Calculated properties

Formula, Symmetry, System, Theory, Remark, Result, observed
hexagonal MoP, -, under uniaxial strain of +2.4% in the [1-100] direction, HSE06, -, D(E) averaged from about 0.2 eV below to about 0.2 eV above EF 0.307 states/eV per atom; average electron speed at the Fermi level 7.513 10⁵ m/s; total energy per atom referenced to zero strain 8.283 meV atom⁻¹; uniaxial stress (tension positive) 7.746 GPa, -
AgCu2Pd, P4/mmm, -, LDA, -, D(E) averaged from about 0.2 eV below to about 0.2 eV above EF 0.262 states/eV per atom, -
Au5IrCr2, I4/mmm, -, PBEsol+SOC, -, D(E) averaged from about 0.2 eV below to about 0.2 eV above EF 0.663 states/eV per atom; maximum spin magnetic moment on a single atom 3.445 μB; maximum on-site orbital magnetic moment (absolute value) 0.164 μB, -
MoOBr2I2, C2/m, -, vdW-DF-cx, -, D(E) averaged from about 0.2 eV below to about 0.2 eV above EF 0.294 states/eV per atom; Voigt–Reuss–Hill shear modulus 17.70 GPa; Young's modulus (Voigt–Reuss–Hill average) 43.92 GPa; Poisson's ratio (Hill) 0.241, -
SnGe, Cmc21, -, HSE06, -, D(E) averaged from about 0.2 eV below to about 0.2 eV above EF 0.449 states/eV per atom; average electron speed at the Fermi level 8.317 10⁵ m/s, -
Mn2LuSi2, I4/mmm, -, LDA, -, D(E) averaged from about 0.2 eV below to about 0.2 eV above EF 0.539 states/eV per atom; spin polarization near the Fermi level 13.71 %; maximum spin magnetic moment on a single atom 1.596 μB, -
MgRh5, P-62m, -, r2SCAN+D3(BJ), -, D(E) averaged from about 0.2 eV below to about 0.2 eV above EF 1.102 states/eV per atom, -
AlCuAuHf, F-43m, -, LDA, -, D(E) averaged from about 0.2 eV below to about 0.2 eV above EF 0.317 states/eV per atom; average electron speed at the Fermi level 7.156 10⁵ m/s, -
La2AlCd, P4/mmm, on the lattice of La2InCd, TM, -, D(E) averaged from about 0.2 eV below to about 0.2 eV above EF 0.860 states/eV per atom; average electron speed at the Fermi level 2.687 10⁵ m/s, -
GaCuMg6, I4/mmm, -, vdW-DF-cx, -, D(E) averaged from about 0.2 eV below to about 0.2 eV above EF 0.341 states/eV per atom, -
In2Sb, P63/mmc, keeping the In2Bi lattice, LDA (VWN), doubtful, D(E) averaged from about 0.2 eV below to about 0.2 eV above EF 0.416 states/eV per atom, -
ZrMn2As2, I4/mmm, -, r²SCAN, -, D(E) averaged from about 0.2 eV below to about 0.2 eV above EF 0.529 states/eV per atom; spin polarization near the Fermi level -8.54 %; maximum spin magnetic moment on a single atom 3.337 μB, -
ZrYSb, P4/nmm, -, PBEsol, -, D(E) averaged from about 0.2 eV below to about 0.2 eV above EF 0.939 states/eV per atom; Voigt–Reuss–Hill shear modulus 41.64 GPa; Young's modulus (Voigt–Reuss–Hill average) 108.2 GPa; C11 115.8 GPa; C12 82.92 GPa; C13 61.44 GPa, -
NiPt, R-3m, +2.25% biaxial strain in the (10-10) plane, r²SCAN, -, D(E) averaged from about 0.2 eV below to about 0.2 eV above EF 0.586 states/eV per atom; average electron speed at the Fermi level 5.623 10⁵ m/s; spin polarization near the Fermi level -37.02 %; maximum spin magnetic moment on a single atom 1.015 μB; total energy per atom referenced to zero strain 15.22 meV atom⁻¹; average in-plane stress (tensile positive) 7.761 GPa, "unstrained Ni0.5Pt0.5 (alloy, Fm-3m): ordered moment = 0.28 μB (for Ni, magnetic diffuse neutron scattering)"
InV2, I4/mmm, -, r²SCAN, -, D(E) averaged from about 0.2 eV below to about 0.2 eV above EF 0.637 states/eV per atom; average electron speed at the Fermi level 3.793 10⁵ m/s; directionally averaged bare plasma frequency 4.169 eV; intraband plasma frequency ωp (E ∥ ab) 4.887 eV; c-axis Drude plasma frequency 2.091 eV; direction-averaged resistivity scaling figure of merit (ρ0λ) 12.25 10⁻¹⁶ Ω m², -
Sn5Ge4Si, R3m, -, r2SCAN-L, -, D(E) averaged from about 0.2 eV below to about 0.2 eV above EF 0.119 states/eV per atom, -
Cu4RuNb, F-43m, -, PBEsol, -, D(E) averaged from about 0.2 eV below to about 0.2 eV above EF 0.593 states/eV per atom; Voigt–Reuss–Hill shear modulus 86.45 GPa; Young's modulus (Voigt–Reuss–Hill average) 229.0 GPa; C11 359.9 GPa; C12 146.2 GPa; C44 74.98 GPa, -
Al5MoTi2, Pmmm, -, SCAN, -, D(E) averaged from about 0.2 eV below to about 0.2 eV above EF 0.575 states/eV per atom, -
Ge3Sn, R3m, -, PBEsol, -, D(E) averaged from about 0.2 eV below to about 0.2 eV above EF 0.069 states/eV per atom; Voigt–Reuss–Hill shear modulus 35.77 GPa; Young's modulus (Voigt–Reuss–Hill average) 89.06 GPa; C11 109.0 GPa; C12 35.66 GPa; C13 28.43 GPa, -
V3NbTa, Cm, external pressure of 12 GPa, MS0, -, D(E) averaged from about 0.2 eV below to about 0.2 eV above EF 1.369 states/eV per atom, -
MoNi2, Fd-3m, -, WC, -, D(E) averaged from about 0.2 eV below to about 0.2 eV above EF 1.323 states/eV per atom, -
3R-NbS2, R3m, +1% isotropic strain within the (0001) plane, rVV10, -, D(E) averaged from about 0.2 eV below to about 0.2 eV above EF 1.040 states/eV per atom; average electron speed at the Fermi level 1.986 10⁵ m/s; total energy per atom referenced to zero strain 2.900 meV atom⁻¹; average in-plane stress (tensile positive) 2.163 GPa, -
Lu2AsBi, R-3m, -, revTPSS, -, D(E) averaged from about 0.2 eV below to about 0.2 eV above EF 0.221 states/eV per atom; average electron speed at the Fermi level 7.219 10⁵ m/s, -
W2Ta3N5, P-6m2, keeping the Ta3Nb2N5 lattice, OFR2, -, D(E) averaged from about 0.2 eV below to about 0.2 eV above EF 0.366 states/eV per atom, -